DFT results

Fe2GeS2Se [Pc], -0.8% uniaxial strain along [001]; DFT-PBEsol; volume: 14 Å³/atom
GeInSbSe4 [I-4m2]; MACE-MPA-0 (machine-learned potential); volume: 26 Å³/atom
B2 CoHf [Pm-3m]; WC (remark: not the ground state); volume: 15 Å³/atom; vs experimental value: volume 15.84 Å³/atom (diffraction)
Al3In3PAs5 [Cm], -3% uniaxial strain along [001]; HSE06@PBE; calculated smallest direct gap: 1.412 eV
AlNb2C MAX phase [P6_3/mmc], +1% biaxial strain in the (11-20) plane; DFT-PBE; density of states within about 0.2 eV of the Fermi level: 0.404 states/eV per atom
AuPtCs2O6 [Fm-3m]; DFT-PBE; density: 8.107 g/cm³; mean distance to the nearest neighbour: 2.213 Å; lattice constant a: 8.516 Å; mean distance from the O site to its first shell of neighbours: 1.973 Å
Zn7S4Se3 [R3m]; mBJ; hole mass (harmonic mean over directions): 0.566 m_e
ZnNaAs [P4/nmm], +2.25% biaxial strain in the (001) plane; DFT-PBEsol (remark: without LO-TO splitting); top optical phonon: 224 cm-1
Pt6PbSb [P4/mmm], +0.75% uniaxial strain along [110]; RPBE (remark: doubtful); density of states within about 0.2 eV of the Fermi level: 0.552 states/eV per atom
SnHfO4 [P-4m2]; SevenNet-l3i5 (machine-learned potential); volume: 12 Å³/atom
AgLiCO3 [Cc]; DFT-PBEsol; energy of formation: -1.3 eV/atom
NbTi2N3 [P-3m1]; PET-OMat-S (machine-learned potential) (remark: without LO-TO splitting); top optical phonon: 567 cm-1
Ga5BP6 [Cm]; GFN1-xTB (tight binding); elastic Debye temperature: 411.3 K
LuLaMgGe2 [Cmmm]; DFT-PBE; calculated band gap: 0.0 eV
P-gold(I) bromide; revPBE+D3(BJ); mean electron mass: 0.63 m_e
tetragonal indium monotelluride [I4/mcm]; vdW-DF-C09; lowest optical phonon at the zone centre (negative if imaginary): 12.44 cm⁻¹
SnSiGe2 [R-3m], +1.5% biaxial strain in the (0001) plane; DFT-PBE; density of states within about 0.2 eV of the Fermi level: 0.163 states/eV per atom; energy relative to the unstrained cell: 3.637 meV/atom; mean in-plane stress, positive in tension: 1.506 GPa
cubic calcium zirconate, at 1.5 GPa; DFT-PBEsol; volume: 14 Å³/atom; vs experimental value: CaZrO3 (Pm-3m) at ambient pressure: volume 12.99 Å³/atom (diffraction)
GeSi7 [R3m], -2.25% biaxial strain in the (0001) plane; GFN1-xTB (tight binding) (remark: doubtful: the gap is so narrow that the bands may be inverted); mean electron mass: 0.32 m_e
Al2CTe [R3m], +4.5% shear strain between [1-100] and [0001]; DFT-HSE06; calculated band gap: 0.3 eV
Ta3CN2 [Amm2], -2.4% biaxial strain in the (001) plane; DFT-PBEsol; volume: 11 Å³/atom
hexagonal tungsten carbide [P-6m2], -1.5% biaxial strain in the (0001) plane; PET-OMat-S (machine-learned potential); volume: 10 Å³/atom; vs experimental value: unstrained WC (P-6m2): volume 10.38 Å³/atom (300 K, diffraction)
PtS2 (platinum disulfide), 2D sheet; DFT-PBE (remark: without LO-TO splitting); top optical phonon: 325 cm-1
InAlAsSb [Ima2], Cm order; PET-OMAD-S+D3(BJ) (machine-learned potential); energy relative to the Pm order: -2.356 meV/atom
TaN [P-62m], -3% biaxial strain in the (0001) plane; DFT (LDA); density of states within about 0.2 eV of the Fermi level: 0.090 states/eV per atom; energy relative to the unstrained cell: 46.86 meV/atom; mean in-plane stress, positive in tension: -23.47 GPa
InBiSe3, 2D sheet; DFT-r2SCAN (remark: doubtful: the k-points may have missed a band edge, or a crossing of bands); ionization energy: 6.2 eV
Co6WNb [P-6m2], +2.4% biaxial strain in the (0001) plane, other dimensions held; DFT-PBE; density of states within about 0.2 eV of the Fermi level: 1.000 states/eV per atom
BaSrHf2O6 [R3m]; MACE-MPA-0+D3(BJ) (machine-learned potential) (remark: doubtful); lowest optical phonon at the zone centre (negative if imaginary): -126.6 cm⁻¹
HgZn5S6 [P3m1]; GLLB-SC; calculated smallest direct gap: 2.032 eV
TiO2-II [Pbcn], +1% uniaxial strain along [001], other dimensions held; PET-MAD-S 1.6 (machine-learned potential); lowest optical phonon at the zone centre (negative if imaginary): 117.6 cm⁻¹
Pt2SiGe3 [Cm]; revPBE; density of states within about 0.2 eV of the Fermi level: 0.339 states/eV per atom
ε-Bi2O3 [Pccn], +1% biaxial strain in the (100) plane, other dimensions held; HSE06@PBE; calculated band gap: 3.4 eV; vs experimental value: unstrained Bi2O3 (P21/c): band gap 2.8 eV (approximate)